Computed values

Calculations on iridium replacing rhodium (IrRh) in Sc4Rh2CoZn (space group R-3m) (on 1 of 8 sublattice sites) with HSE12s yield a density of electronic states g(E) within roughly 0.4 eV on either side of the Fermi level of 0.407 states/eV per atom. Calculations on the (100) surface plane of orthorhombic BiMnO3 (d_slab = 11.2 Å) with DFT-LDA (remark: doubtful) yield a work function of 4.8 eV. Calculations on niobium replacing lead (NbPb) in galena (PbS) (space group Fm-3m) (on 1 of 16 sublattice sites) with DFT (r2SCAN) yield an energy of substitution of 1.1 eV. With DFT-LDA, we obtain for Cd5ZnS4Te2 (space group P3m1) a theoretical HOMO-LUMO gap of 0.000 eV. Calculations on indium replacing tin (InSn) in TlSnCl3 (space group R-3) (on 1 of 6 sublattice sites) with rVV10 yield an avg. dopant–NN distance (3 neighbors) of 2.757 Å and a relative change in mean atomic volume of -0.540 %. Calculations on NbCr6Sn3Ge3 (space group P3m1) with SCAN yield a density of electronic states g(E) within roughly 0.4 eV on either side of the Fermi level of 0.930 states/eV per atom. With DFT-LDA, we obtain for Pb substituting for Ru in CsCl-type RuSi (space group Pm-3m) (25% Pb) a density of electronic states g(E) within roughly 0.4 eV on either side of the Fermi level of 0.433 states/eV per atom. With DFT-LDA, we obtain for the (001) surface plane of Cr2As (space group P4/nmm) (d_slab = 6.2 Å) a work function of 4.2 eV. With HISS, we obtain for a neutral O vacancy (site 3 of 3) in Ba2LaNbO6 (space group P21/c) (40-atom cell) (remark: doubtful: a hybrid seldom loses a moment, so this one has probably kept a false state from its start) a theoretical largest eigenvalue gap in the neighborhood of the Fermi level of 4.461 eV, a theoretical HOMO-LUMO gap of 0.189 eV, a net spin magnetization integrated over the cell of 0.000 μB and a largest local magnetic moment (spin contribution) of 0.025 μB. Calculations on a sheet of BaPb2C2O6F2 (space group R-3m) (3 layers) with HSE12s yield a theoretical band gap of 5.1 eV. With HISS+SOC, we obtain for BaGaGe (space group P-6m2) a density of electronic states g(E) within roughly 0.4 eV on either side of the Fermi level of 0.372 states/eV per atom. Calculations on selenium replacing iodine (SeI) (site 2 of 5) in CdI2 (space group P-3m1) (on 1 of 30 sublattice sites) with r2SCAN+rVV10 yield a net spin magnetization integrated over the cell of 1 μB and a largest local magnetic moment (spin contribution) of 0.562 μB. Calculations on the (100) surface plane of Cd4SnS5 (space group I4/mmm) (d_slab = 7.7 Å) with hybrid DFT (HSE06) yield a theoretical band gap of 1.1 eV. Calculations on molybdenum replacing copper (MoCu) in Cu3Au-type PtCu3 (on 1 of 24 sublattice sites) with DFT (r2SCAN) yield an energy of substitution of 0.7 eV. With DFT (PBEsol), we obtain for Ti5Rh4Pt (space group P4/mmm) a heat of formation of -0.8 eV/atom. With rev-vdW-DF2, we obtain for ThZr3N4I4 (space group I4mm) an atomic volume of 23 Å³ per atom. With DFT (r2SCAN), we obtain for BaMgCu2 (space group P63/mmc) a lattice constant a of 4.539 Å and a length of lattice vector c of 11.16 Å. Calculations on the (11-20) surface plane of CoPdNi2 (space group P-6m2) (d_slab = 6.4 Å) with hybrid DFT (HSE06) (remark: doubtful: the run may have ended in a false, metastable or unconverged electronic or spin state) yield a work function of 4.3 eV. Calculations on a neutral boron vacancy defect (VB) in Al2BAs3 (space group Imm2) (30-atom supercell, referenced to the pure elements) with MACE-MPA-0 (machine-learned potential) yield an E_form of 0.5 eV. With WC, we obtain for SrNi2In2 (space group C2/m) (remark: doubtful: it includes the strain energy of another functional's geometry) a heat of formation of -0.2 eV/atom. In the lab, bulk Ba2InO3F (P4/nmm) shows a band gap of 4.28 eV (powder, diffuse reflectance). Calculations on the (100) surface of Ba2InO3F (space group P4/nmm) (4.2 Å film) with DFT (PBEsol) yield a theoretical band gap of 1.8 eV. Calculations on a nanosheet of ZrS3 with rev-vdW-DF2 yield an E_vac − E_VBM of 6.0 eV. With PBEsol+SOC, we obtain for LaYMo2O8 (space group I-4m2) a total magnetic moment per atom of 0.2 Bohr magnetons per atom. With DFT (r2SCAN), we obtain for Sb substituting for Te in Hg2STe (space group P-4m2) (1 in 8) an energy of substitution of 1.0 eV.